B1 CaTe, -1% (001) biaxial strain by DFT-PBEsol => density 4.549 g/cm³, mean distance to the nearest neighbour 3.114 Å, shortest distance from Te to its first shell of neighbours 3.114 Å, longest distance from Te to its first shell of neighbours 3.155 Å, strain normal to the (001) plane 0.294 %; vs experiment: unstrained CaTe (B1, Fm-3m): density = 4.33 g/cm³
GaP by DFT-PBEsol => shear modulus (Hill average) 53.18 GPa, Young's modulus (Hill average) 131.9 GPa, elastic constant C11 134.3 GPa, elastic constant C12 59.98 GPa, elastic constant C44 67.62 GPa, highest zone-centre vibration of the computed cell 359.4 cm⁻¹; vs experiment: shear modulus = 55.3 GPa (isotropic average of measured elastic constants), Young's modulus = 142.9 GPa (zincblende, isotropic polycrystal average), C11 = 140.5 GPa (zinc blende, 300 K), C12 = 62 GPa (cubic), C44 = 70.47 GPa (single crystal, 300 K)
α-LiGaO2 (space group R-3m) by PET-OMAD-S (machine-learned potential) (remark: without LO-TO splitting) => top optical phonon 567 cm-1
AlAs, uniaxial [110] strain of -3.6%, laterally clamped by AM05 => calculated smallest direct gap 1.873 eV; vs experiment: unstrained AlAs (zinc blende, F-43m): smallest direct gap = 2.9 eV (photoresponse of surface barrier contact)
Heusler LuPd₂Pb (space group Fm3̄m, no. 225) by DFT-PBEsol => bulk modulus 116 GPa
trigonal La₂O₂Se (space group P3̄m1, no. 164), uniaxial strain ∥ [0001]: +2.25% by DFT-PBEsol (remark: without LO-TO splitting) => top optical phonon 372 cm-1
cubic MgAu (space group Pm3̄m, no. 221), in the MgPd lattice by optB88-vdW => density of states within about 0.2 eV of the Fermi level 0.249 states/eV per atom, mean Fermi velocity 13.60 10⁵ m/s
tetragonal TaCoCuAl (space group P4mm, no. 99) by MACE-MPA-0 (machine-learned potential) => elastic constant C44 98.25 GPa, Poisson's ratio (Hill average) 0.308, longitudinal speed of sound in a polycrystal 5.291 km/s, transverse speed of sound in a polycrystal 2.785 km/s, elastic Debye temperature 390.3 K
cubic Mg₂Si (space group Fm3̄m, no. 225) by CHGNet 0.3.0 (machine-learned potential) => volume 21.5 Å³/atom; vs experiment: volume = 21.34 Å³/atom (diffraction)
vacancy-ordered double perovskite Cs₂SnBr₆ by DFT-PBEsol => volume 35.1 Å³/atom
hexagonal LaAuGe (space group P6₃mc, no. 186) by DFT-PBEsol => volume 23.0 Å³/atom; vs experiment: volume = 23.45 Å³/atom (diffraction)
rhombohedral ordered Sc₀.₅In₀.₅N (space group R3̄m, no. 166) by DFT (r2SCAN) => mean electron mass 0.47 m_e